crystal & space group & case & method & remark & calculated energy gap [eV] & lab value \\
\hline
Tl2GeSe3 & P-1 & - & HSE06 & - & 1.47 & band gap 1.7 eV (triclinic) \\
In4NP2Sb & #156 & P3m1 order with 40% unlike pairs & HSE06 & - & 0.00 & - \\
KAuS2O8 & #2 & - & PBE0 & - & 4.24 & - \\
Ca2Ir4InGe3 & #115 & - & HSE06 & - & 0.00 & - \\
In4Al3As4Sb3 & R3m & - & r²SCAN & - & 0.00 & - \\
InBi4Se7 & #164 & -1% biaxial strain in the (0001) plane & LDA & - & 0.00 & - \\
C14H18Br2N2Pd & #2 & at 2 GPa & rVV10 & - & 2.06 & - \\
Mg2LaTaO6 & #148 & at 7.5 GPa & AM05 & - & 4.35 & - \\
Cs2MnF2Br4 & #139 & - & DD-RSH-CAM & - & 1.33 & - \\
KBiHf2O6 & #146 & - & BEEF-vdW & - & 3.51 & - \\
LaTeSe2O & P4/nmm & +2.25% biaxial strain in the (001) plane, other dimensions held & PBEsol & - & 0.00 & - \\
SnGeC4 & #8 & - & HSE06 & - & 0.00 & - \\
TiWV2C4 & #12 & - & PBEsol & - & 0.00 & - \\
NaSrCoH6 & F-43m & - & HSE06 & - & 4.48 & - \\
Ga2BPAs2 & #44 & - & HSE06 & - & 1.07 & - \\
LaPtPb2Si & #107 & +2.4% uniaxial strain along [110] & HSE12 & - & 0.00 & - \\
BSb & P42/mnm & - & SOGGA11-X & - & 2.80 & - \\
V2CO & #194 & +3.6% shear strain between [0001] and [1-100] & r2SCAN+D3(BJ) & - & 0.00 & - \\
Pd3Se & Cmcm & - & PBEsol & - & 0.00 & - \\
C4H8N2Se4 & #12 & - & optPBE-vdW & doubtful: the gap is so narrow that the bands may be crossed or inverted & 0.13 & - \\
In3Ga2BSb6 & P3m1 & -1% biaxial strain in the (11-20) plane & r²SCAN & - & 0.00 & - \\
Hf3Ni & #63 & - & PBEsol & - & 0.00 & - \\
Gd4PtHg2Ga & #47 & - & r2SCAN+SOC & - & 0.00 & - \\
LaAlGeN2O2 & #156 & - & B3PW91 & - & 2.22 & - \\
Nb2Mo5 & #139 & -1.6% uniaxial strain along [110] & r²SCAN & - & 0.00 & - \\
Zr8Cu2FeNi & #89 & +3.6% shear strain between [001] and [110] & HSE06 & - & 0.00 & - \\
CrB2 & R-3m & -2.4% biaxial strain in the (10-10) plane & HSE06 & - & 0.00 & unstrained CrB2 (P6/mmm): band gap 0 eV (a metal, no gap) \\
Hf6GeSi & #200 & - & PBEsol & - & 0.00 & - \\
MgSn2I6 & C2/m & - & HSE06 & - & 2.70 & - \\
TaWNb2S8 & P3m1 & - & LDA & - & 0.00 & - \\
PoSe3 & #229 & +2.25% biaxial strain in the (001) plane & PBEsol & - & 0.00 & - \\
Co5Ga6 & #71 & -1% uniaxial strain along [100] & r²SCAN & - & 0.00 & - \\